Compound	Symmetry	System	Method	Remark	Result	expt.
AgCeCu2	P63/mmc	-	MACE-MPA-0 (machine-learned potential)	-	second-order elastic constant C44 21.49 GPa; isotropic Poisson ratio (VRH) 0.409; speed of sound (longitudinal, polycrystalline) 3.248 km/s; polycrystalline transverse sound velocity 1.274 km/s; Θ_D (elastic) 160.0 K	-
Ca2Pt2Al	Immm	-1.5% uniaxial strain along [001]	PET-OMat-S (machine-learned potential)	-	cell volume per atom 21.5 A^3/atom	-
ordered In0.6Ga0.2Al0.2Sb	Imm2, no. 44	-	r²SCAN	-	cell volume per atom 32.7 A^3/atom	-
Pd3Pt3Sc2	Pmmm, no. 47	-	TM	-	cell volume per atom 15.5 A^3/atom	-
HgNa4P2	R-3m, no. 166	ε_[0001] = +1.5%, uniaxial	LDA	-	directional harmonic mean hole mass ⟨1/m_h*⟩⁻¹ 0.652 mₑ	-
La4Te3	R-3m, no. 166	-	HSE12s	-	calculated energy band gap 0.00 eV	-
InLiO2	P63/mmc, no. 194	-	AM05	-	CBM effective mass 0.32 mₑ	-
C4H6O2	P21/c, no. 14	pressurized to 6 GPa	r²SCAN+D3(BJ)	-	calculated energy band gap 5.17 eV	-
AgCu3Pb2Te6	P1, no. 1	ε_[001] = +1.5%, uniaxial	HSE06	-	cell volume per atom 31.2 A^3/atom	-
ordered Mg0.5Cd0.5TlF3	P4/mmm, no. 123	pressurized to 3 GPa	HSE06+BSE	-	index of refraction n at a wavelength of 589 nm accounting for electron-hole attraction 1.937	-
Bi4S7Sn	P-3m1, no. 164	-	vdW-DF-cx	-	cell volume per atom 25.6 A^3/atom	-
C2H4N2NiO4	P21/c, no. 14	-	HISS	not the ground state	maximum site-projected spin moment 1.781 Bohr magnetons	-
FeNb2S6	Cc	-	r²SCAN+rVV10	-	magnetic moment per atom 0.06 μ_B/atom	-
ordered Mg0.2Cd0.4Zn0.4O	P1, no. 1	ε_biax = -1% in the (001) plane	SevenNet-0 (machine-learned potential)	-	cell volume per atom 14.0 A^3/atom	-
InY2Zn2	P4/mbm, no. 127	-	PET-OMAD-S (machine-learned potential)	-	cell volume per atom 21.9 A^3/atom	-
NiWO4	P2/c	-	LDA+U	-	maximum site-projected spin moment 1.770 Bohr magnetons	ordered moment = 2.25 μB (for Ni, by neutron diffraction, on a single crystal)
In4SbSe3	I4/mmm, no. 139	-	LDA	-	mean density of states in a window of roughly ±0.2 eV centred on E_F 0.370 states/eV per atom	-
La2O2Sb2TiZn	P-4m2, no. 115	-	PBEsol+U	-	mean density of states in a window of roughly ±0.2 eV centred on E_F 0.564 states/eV per atom	-
Au3FeTi4	P4/mmm, no. 123	-	PBEsol	-	cell volume per atom 15.3 A^3/atom	-
BaPd2Sb2Sc	P-3m1, no. 164	-	MS-PBEl	-	formation energy -1.06 eV atom⁻¹	-
O6S2Ti	P-3m1, no. 164	fixed ZrS2O6 cell	HSE06+D3(BJ)	-	calculated min. direct gap 2.857 eV; median of the energy distribution of optical transitions 5.658 eV	-
In2Ni3Te2	C2/m, no. 12	ε_biax = +1.5% in the (100) plane	PBEsol+DMFT	-	largest long-lived d-shell local moment in the paramagnetic state 0.067 Bohr magnetons; largest instantaneous d-shell magnetic moment 0.967 Bohr magnetons; ratio of the quasiparticle effective mass to the band mass 1.235	-
AgPd8	I4/mmm, no. 139	ε_biax = +3.6% in the (001) plane	EAM (force field)	-	cell volume per atom 15.2 A^3/atom	-
Ga3B3N4P2	P3m1	-	r²SCAN+rVV10	-	cell volume per atom 11.1 A^3/atom	-